{"compound": "monoclinic C5H12AlN", "space_group": "No. 14", "method": "r²SCAN+rVV10", "theoretical minimum vertical gap between the valence and conduction bands [eV]": 5.48}
{"compound": "BaNi4As2", "space_group": "Cmmm", "method": "r2SCAN meta-GGA", "bare intraband plasma frequency ħω_p [eV]": 2.96, "lowest principal unscreened plasma frequency [eV]": 2.18, "lowest plasmon energy [eV]": 11.69, "−ε′/ε″ (633 nm)": 0.22, "percentage of solar radiation absorbed by an opaque slab [%]": 44, "daylight transmission at 10 nm thickness [%]": 31}
{"compound": "tetragonal ClO3Ra2Sc", "space_group": "No. 129", "method": "r2SCAN meta-GGA", "distance to the convex hull [meV/atom]": 0.0, "E_coh per atom [eV per atom]": 5.59, "mass density [g/cm^3]": 6.89, "formation energy with SOC [eV per atom]": -3.190}
{"compound": "triclinic As6Ba2Cu7O24", "space_group": "No. 2", "method": "r2SCAN meta-GGA", "hole eff. mass (7° from [10−1]) [m₀]": 6.6, "hole mass 29° off the bc-plane normal [m₀]": 21, "effective mass of holes at 15° to the b-axis [m₀]": 46}
{"compound": "triclinic Bi2InMnO6", "space_group": "No. 1", "method": "r²SCAN+U", "magnetisation μ0M [T]": 0.34}
{"compound": "monoclinic O8P2PbTi", "space_group": "No. 15", "method": "r2SCAN meta-GGA", "energy separation between the two highest valence bands [eV]": 0.05}
{"compound": "KTlH2Cl4", "space_group": "I422", "method": "r2SCAN meta-GGA", "me* in the ab plane [m₀]": 0.64, "electron effective mass along [001] [m₀]": 0.59}
{"compound": "monoclinic Bi2FInO4", "space_group": "No. 12", "method": "r2SCAN meta-GGA", "conduction-band effective mass [m₀]": 0.52}
{"compound": "Ta2C", "space_group": "P-31m", "method": "r2SCAN meta-GGA", "bulk modulus B0 [GPa]": 283}
{"compound": "MgIn5Sn2", "space_group": "Pbam", "method": "r2SCAN meta-GGA", "free-carrier plasma frequency [eV]": 7.36, "rms electron group velocity at EF [×10⁵ m/s]": 11.1, "bulk resistivity × electron mean free path [×10⁻¹⁶ Ω m²]": 10.5, "min. plasma freq. [eV]": 7.07, "ωp,max [eV]": 7.66, "resistivity scaling figure of merit ρλ for the best axis [×10⁻¹⁶ Ω m²]": 9.95}
{"compound": "cubic CoGaNiZn", "space_group": "No. 216", "method": "r2SCAN meta-GGA", "CIELAB lightness": 79, "CIE 1976 a* coordinate": 4, "b*": 10, "metric chroma C*ab": 11}
{"compound": "tetragonal BRh3Sn", "space_group": "No. 140", "method": "r2SCAN meta-GGA", "elastic stiffness constant C11 [GPa]": 311, "elastic stiffness constant C12 [GPa]": 167, "elastic stiffness constant C13 [GPa]": 164, "elastic stiffness constant C33 [GPa]": 338, "elastic stiffness constant C44 [GPa]": 49.2, "elastic stiffness constant C66 [GPa]": 81.4}
{"compound": "Ca2Ag3Ge2", "space_group": "C2/m", "method": "r2SCAN meta-GGA", "interband part of Im ε(ω) at a photon energy of 3 eV": 11, "interband part of Im ε(ω) at a photon energy of 5 eV": 5.4}
{"compound": "RbTl2InBr6", "space_group": "R-3", "method": "r²SCAN+rVV10", "In–Br nearest-neighbor distance [Å]": 2.68, "Rb–Br nearest-neighbor distance [Å]": 3.32, "Tl–Br nearest-neighbor distance [Å]": 3.33}
{"compound": "Sr2CuWO6", "space_group": "I4/m", "method": "r2SCAN meta-GGA", "largest local spin moment inside an integration sphere [μB]": 0.68, "measured": "ordered moment = 0.57 μB (for Cu, at 3 K, by neutron diffraction, on a powder)"}
{"compound": "orthorhombic AsCs2LiO4", "space_group": "No. 36", "method": "r2SCAN meta-GGA", "As quadrupolar coupling constant CQ (absolute value) [MHz]": 11.6, "As NQR frequency ν_NQR (highest line) [MHz]": 5.96}